First-principles data

LiF (Fm-3m) was studied in PBE, where its density equals 2.56 g/cm³, its energy above competing phases equals 7 meV/atom and its cohesive energy equals 4.33 eV/atom. Experiment gives LiF (Fm-3m) a density of 2.601 g/cm³ (NaCl type) and a cohesive energy of 850 kJ/mol. Within the free ion's multiplets, A-type Pr2O3 (P-3m1) is found to have a free f ion's effective moment at 300 K of 3.6 μB. (H<sub>3</sub>O)AlF<sub>4</sub> (P2<sub>1</sub>) was studied in r2SCAN+rVV10, where its net magnetic moment equals 0.0 μB per atom. Within r2SCAN, Al<sub>2</sub>CrSe<sub>4</sub> (I-4) is found to have a net magnetic moment of 0.6 μB per atom. alpha-LiAlO<sub>2</sub> was studied in r2SCAN0, where its calculated band gap equals 10.1 eV. BaAg2As2 (I4/mmm) was studied in r2SCAN, where its net magnetic moment equals 0.0 μB per atom. KTl<sub>5</sub>S<sub>3</sub> (R3) was studied in r2SCAN+rVV10, where its net magnetic moment equals 0.0 μB per atom. Within HSE06, CsKCd<sub>2</sub>F<sub>6</sub> (P4/mmm) is found to have a calculated band gap of 5.2 eV. Tl<sub>2</sub>NiCrCl<sub>6</sub> (P4/mmm) was studied in r2SCAN+U, where its volume equals 24 Å³ per atom. NaLiUF<sub>8</sub> (I-4) was studied in r2SCAN+U, where its calculated band gap equals 3.3 eV. Within DD-r2SCANH with spin-orbit coupling, PdSeO3 (P21/m) is found to have an excess of the least direct gap over the band gap by DD-r2SCANH of 0.36 eV. Within r2SCAN, Sc<sub>2</sub>GaAl (Cmcm) (remark: the magnetic order is undecided) is found to have a largest atomic moment of 0.08 μB, a magnetisation of 0.04 T, a size of the spin polarisation at Fermi level of 29 % and a lead of parallel spins over the best other order of 1 meV per magnetic atom. Within PBE, La3TiSb5 (P63/mcm) is found to have a volume of 28 Å³ per atom. TlOF (Pmn21) was studied in HSE06, where its net magnetic moment equals 0.0 μB per atom. Within HSE06, Li<sub>2</sub>NiF<sub>4</sub> (Imma) is found to have a calculated band gap of 6.4 eV. BaSO4 (F-43m) was studied in HSE06, where its volume equals 16 Å³ per atom. In the lab, BaSO4 (Pnma) shows a volume of 14.44 Å³/atom (293 K, diffraction). Within r2SCAN, LiBaMn2As3 (Pmm2) is found to have a density of 4.92 g/cm³, a cohesive energy of 3.36 eV/atom and a states at Fermi level of 0.249 per eV per atom. Within r2SCAN, TaNbIr<sub>2</sub> (P4/mmm) is found to have a formation energy of -0.6 eV per atom. CsCu<sub>2</sub>F<sub>6</sub> (I4<sub>1</sub>/amd) was studied in r2SCAN, where its net magnetic moment equals 0.0 μB per atom. KNbCl<sub>6</sub> (P312) was studied in r2SCAN+rVV10, where its volume equals 33 Å³ per atom. Within r2SCAN+rVV10, LaNiI (P-3m1) is found to have a net magnetic moment of 0.0 μB per atom. Within r2SCAN+rVV10, Ni<sub>2</sub>ZrS<sub>4</sub> (C2/m) is found to have a volume of 17 Å³ per atom. Within r2SCAN, TaNF (I4/mmm) is found to have a density of 8.76 g/cm³ and a states at Fermi level of 0.41 per eV per atom. Within HSE06, Sr<sub>4</sub>ZrRu<sub>3</sub>O<sub>12</sub> (P2<sub>1</sub>/c) is found to have a band gap by HSE06 of 1.26 eV. Within PBE0, Ba<sub>3</sub>Mg<sub>2</sub>(CO<sub>3</sub>)<sub>4</sub>(C<sub>2</sub>O<sub>4</sub>) (C2) is found to have a calculated band gap of 6.1 eV. Within r2SCAN, Cs<sub>2</sub>TaSbO<sub>6</sub> (Imma) is found to have a density of 6.93 g/cm³, an energy above competing phases of 94 meV/atom and a cohesive energy of 5.08 eV/atom. elpasolite Cs2KLuF6 was studied in PBE, where its volume equals 22 Å³ per atom. Within r2SCAN+rVV10, (N<sub>4</sub>H<sub>4</sub>)(Cl<sub>2</sub>)<sub>2</sub> (P-1) is found to have a strongest infrared line of 891 cm⁻¹, a strength of the strongest infrared line of 389 km/mol per formula unit, a strength per volume of all the infrared lines of 41.23 km/mol per Å³ and a highest vibration at Γ, without the longitudinal shift of 3479 cm⁻¹. Within r2SCAN linear response, mean field, CsFeTiO<sub>4</sub> (P321) (transition: Néel) is found to have a mean-field Néel temperature by linear response of 1455 K. V<sub>2</sub>F<sub>9</sub> (P1) (element: Li) was studied in r2SCAN, where its calculated band gap once filled with Li equals 0.57 eV. Cs4BiCl (P4/mmm) was studied in HSE06, where its calculated band gap equals 0.4 eV. LiCaIr (F-43m) was studied in r2SCAN, where its volume equals 22 Å³ per atom.